Computed values

| crystal | symmetry | system | method | remark | result | experiment |
|---|---|---|---|---|---|---|
| CaO | - | - | MACE-MPA-0 (machine-learned potential) | - | mean atomic volume 14.1 Å³ per atom | volume = 13.92 Å³/atom (298 K, diffraction) |
| CsLaTi$_{2}$S$_{6}$ | P-6m2 | at 1.5 GPa | PW91 | - | DOS within ~0.2 eV of E$_{F}$ 0.269 states/eV per atom | - |
| Sn2SSe | Amm2 | -1.5% biaxial strain in the (001) plane, other dimensions held | rev-vdW-DF2 | - | average nearest-neighbor distance ⟨d$_{NN}$⟩ 2.680 Å; min. Se–1NN distance 2.748 Å; longest Se bond length in the first coordination shell 2.924 Å | - |
| Sc$_{4}$InGaN$_{6}$ | Cm | - | PET-OMAD-S (machine-learned potential) | - | bulk modulus 197 GPa | - |
| In$_{2}$O$_{3}$ | C2/m | - | GGA-PBEsol | - | mean atomic volume 13.5 Å³ per atom | In2O3 (R-3c): volume = 12.61 Å³/atom (diffraction) |
| MgZn$_{2}$O$_{3}$ | Imm2 | - | HSE06@PBE | - | calculated band gap 3.26 eV | MgZn2O3 (alloy, P63mc): band gap = 3.99 eV (film, optical transmission) |
| RhCo | P3m1 | - | PET-OMat-S (machine-learned potential) | not the ground state | bulk modulus 205 GPa | - |
| ZrMoN$_{2}$ | R-3m | at 5 GPa | r2SCAN meta-GGA | - | a 3.181 Å; c 14.89 Å; mass per unit volume 8.214 g cm⁻³; average nearest-neighbor distance ⟨d$_{NN}$⟩ 2.216 Å; min. N–1NN distance 2.216 Å; longest N bond length in the first coordination shell 2.217 Å | - |
| Mg$_{2}$ZnO$_{3}$ | C2/m | C2/m order with 50% unlike pairs | revTPSS | doubtful: it includes the strain energy of another functional's geometry | formation energy from the elements -2.31 eV atom⁻¹ | - |
| FeCr2PtO6 | Cmmm | - | PBE+U | - | maximum atom-resolved spin moment 4.280 μ_B | - |
| ordered Ti$_{0.75}$Hf$_{0.25}$Si | Pmmm | on the lattice of Ti3VSi4 | GGA-PBEsol | - | calculated band gap 0.00 eV | - |
| ordered Cd$_{0.5}$Zn$_{0.5}$Te | P-4m2 | -2.4% biaxial strain in the (110) plane | GGA-PBE | - | conduction-band effective mass 0.08 m_e | - |